formula; symmetry; case; functional; remark; result; measured
cubic CsOs2O6; Fd-3m; -; vdW-DF2; -; mean atomic volume 15.7 Å³/atom; -
half-Heusler TiCoSb; F-43m; -; vdW-DF2; -; formation energy from the elements -0.48 eV atom⁻¹; -
layered LiVO2; -; -; HSE06+D3; -; Debye characteristic temperature 756 K; -
α-FeP4; -; -; r2SCANh; -; mean atomic volume 14.3 Å³/atom; FeP4 (C2221): volume = 14.13 Å³/atom (diffraction)
tetragonal Fe2As; P4/nmm; -; r2SCAN0; -; total magnetic moment per atom 2.28 μ_B/atom; -
orthorhombic Tb4GaSbS9; Aea2; -; r2SCAN0; -; formation energy from the elements -1.89 eV atom⁻¹; -
CrC6O6; Pnma; -; PET-OMATPES (a learned potential that was trained on r2SCAN), at its own relaxed structure and not DFT's; -; formation energy from the elements -0.72 eV atom⁻¹; -
YFe3; R-3m; -; HSE06+D3; -; "unit-cell edge length a 5.232 angstrom; unit-cell edge length c 24.426 angstrom"; a = 5.133, c = 24.6 Å (PuNi3 type)
alpha-Li3N; -; on the r2SCAN structure; AFQMC; -; binding energy per atom relative to free atoms 2.88 eV atom⁻¹; -
cubic FeCr2O4; Fd-3m; -; PBE0; -; "aggregate shear modulus 69.2 GPa; effective isotropic Young modulus Y 186 GPa; aggregate Poisson's ratio 0.343; c11 258 GPa; c12 167 GPa; c13 167 GPa"; shear modulus = 104.9 GPa (chromite, spinel, single crystal, 298 K), C11 = 322 GPa (chromite, spinel, single crystal, 298 K), C12 = 144 GPa (chromite, spinel, single crystal, 298 K)
C15 ZrZn2; -; -; r2SCAN+rVV10; -; mean atomic volume 16.4 Å³/atom; volume = 16.86 Å³/atom (diffraction)
orthorhombic PbB4O7; Pmn21; -; vdW-DF2; -; "unit-cell edge length a 11.066 angstrom; unit-cell parameter b 4.551 angstrom; unit-cell edge length c 4.346 angstrom"; a = 10.86, b = 4.463, c = 4.251 Å (293 K, diffraction, on the paper's own axes)
foordite (SnNb2O6); -; -; PBE0; -; calculated energy band gap 3.37 eV; optical gap = 2.33 eV (roughly, with about 2.45 eV in most powders from a flux, at an unstated temperature, by diffuse reflectance)
La2Zr2O7 pyrochlore; -; -; r²SCAN; -; incompressibility 169 GPa; bulk modulus = 168 GPa (powder, synchrotron XRD in a diamond anvil cell)
tetragonal PbBrF; P4/nmm; -; vdW-DF3-opt2; -; incompressibility 47 GPa; -
TiOCl; Pmmn; -; revPBE; it relaxed far from the starting structure; "unit-cell edge length a 3.294 angstrom; unit-cell parameter b 4.053 angstrom; unit-cell edge length c 9.937 angstrom"; a = 3.38 Å (single crystal, X-ray diffraction, on the paper's own axes)